First-principles data

| compound | symmetry | case | theory | remark | atomic volume [A^3/atom] | measured |
|---|---|---|---|---|---|---|
| NiPt3Te4 | Fmmm | - | GGA-PBEsol | - | 25.2 | - |
| cubic WCo | Pm-3m | - | HSE | not the ground state | 13.6 | - |
| Mg4Pd3In | P4/mmm | -1.2% uniaxial strain along [001] | GGA-PBEsol | - | 16.9 | - |
| ZnIr2Ge | Fm-3m | - | DFT-LDA | - | 13.4 | - |
| monoclinic C6Cl2N2S4 | P21/c | (001)-plane biaxial strain: +1.2% | PET-OMat-S+D3(BJ) (machine-learned potential) | doubtful: it relaxed to a cell whose proportions differ from the given one's by over 8% | 16.9 | unstrained C6Cl2N2S4 (P21/c): volume 16.90 Å³/atom (293 K, diffraction) |
| hexagonal CaGaPb | P63/mmc | - | r²SCAN | - | 26.6 | - |
| In4NAs3 | P3m1 | - | r2SCAN+SOC | - | 25.0 | - |
| trigonal LaLiCdAs2 | P3m1 | (0001)-plane biaxial strain: +1.5% | GGA-PBEsol | - | 23.7 | - |
| tetragonal FePd4 | I4/m | parallel spin alignment | GGA-PBEsol | - | 14.1 | - |
| Ti2TaRu | Ama2 | - | SevenNet-0 (machine-learned potential) | - | 16.1 | - |
| rhombohedral CdMn3Se2Te2 | R3m | external pressure of 0.5 GPa | PET-OMat-S (machine-learned potential) | not the ground state | 29.6 | - |
| cubic Sr2ZrTaO6 | Fm-3m | - | HSE | - | 13.6 | - |